Computed values

When the (0001) surface of Sr3IrN3 in P63/m (7.9 Å film) is calculated with hybrid DFT (HSE06), the calculated band gap is 0.00 eV.

When the (110) surface plane of CaI4Li2 in C2/m (thickness t = 4.3 Å) is calculated with hybrid DFT (HSE06), the calculated band gap is 4.72 eV.

When Co4In5Ni in P4/mmm is calculated with HSE12, the calculated band gap is 0.00 eV.

We ran hybrid DFT (HSE06) on perovskite GdInO3 and found that its calculated band gap is 4.22 eV.

We ran HISS+SOC on the (010) surface plane of GaIn4P4Sb in Imm2 (thickness t = 6.3 Å) and found that its calculated band gap is 0.33 eV.

We ran DFT (r2SCAN) on a (10-10) thin film of Ga3Sr2Zn6 (with a thickness of about 13 Å, orientation given in the ordered crystal's own axes) and found that its calculated band gap is 0.00 eV.

We ran WC on Pd2SnTi2 in R-3m and found that its calculated band gap is 0.00 eV.

When the (010) surface plane of Cd2SeTe in Cm (thickness t = 8.9 Å) is calculated with HISS, the calculated band gap is 2.55 eV.

When AlAuTiZn in P2/m is calculated with PBEsol+DMFT, the calculated band gap is 0.00 eV.

When the (11-20) surface plane of CoCuP2Sr2 in P-6m2 (thickness t = 5.9 Å) is calculated with hybrid DFT (HSE06), the calculated band gap is 0.91 eV.

Experimentally, MoS4W (alloy, P63/mmc) has a band gap of 1.4 eV (photoluminescence at ambient conditions). When MoS4W in Pc is calculated with DFT (LDA), the calculated band gap is 0.98 eV.

When NiPd2Sb6 in P-31m is calculated with BEEF-vdW, the calculated band gap is 0.00 eV.

We ran DFT (LDA) on the (11-20) surface plane of Al2GaNi4Y in R-3m (thickness t = 10.0 Å) and found that its calculated band gap is 0.00 eV.

When AgScSeSrTe2 in Cmc2_1 is calculated with r²SCANh, the calculated band gap is 1.27 eV.

We ran hybrid DFT (HSE06) on the (11-20) surface plane of Al3InP2Sb2 in R3m (thickness t = 6.3 Å) and found that its calculated band gap is 0.81 eV.

When the (110) surface of IrAu8 in I4/mmm (12.2 Å film) is calculated with DFT (LDA), the calculated band gap is 0.00 eV.